Computed values

Bi1 Sb1 Se1 Te2 (R3m)
functional: PBE+D3(BJ)
average volume per atom: 30.5 Å³ per atom

Al4 Y1 (Imma)
functional: PET-OMat-S (machine-learned potential)
average volume per atom: 19.1 Å³ per atom

hexagonal nickel selenide
functional: r²SCAN
average volume per atom: 15.2 Å³ per atom
experiment: volume 15.51 Å³/atom (diffraction)

calcium oxide
functional: PET-MAD-S 1.6 (machine-learned potential)
average volume per atom: 13.8 Å³ per atom
experiment: volume 13.92 Å³/atom (300 K, diffraction)

Cd4 S1 Se1 Te2 (Pmm2)
functional: GGA-PBE
average volume per atom: 31.9 Å³ per atom

wulfenite (lead molybdate)
functional: r²SCAN
average volume per atom: 15.0 Å³ per atom
experiment: volume 14.88 Å³/atom (diffraction)

Hf1 Nb2 O8 W1 (Pmmm)
functional: GGA-PBEsol
average volume per atom: 11.7 Å³ per atom

Ga2 Se1 Te3 Tl2 (Pma2)
functional: GGA-PBEsol
average volume per atom: 28.4 Å³ per atom

Al2 Ga1 Sb3 (P3m1)
functional: GGA-PBE
average volume per atom: 30.2 Å³ per atom

Co1 Ni3 Si4 (Pm)
functional: GGA-PBEsol
average volume per atom: 11.7 Å³ per atom

Sr-122 (I4/mmm)
functional: GGA-PBEsol
average volume per atom: 17.4 Å³ per atom
experiment: volume 19.04 Å³/atom (diffraction)

Ge1 Si3 (P3m1)
functional: GGA-PBE
average volume per atom: 21.2 Å³ per atom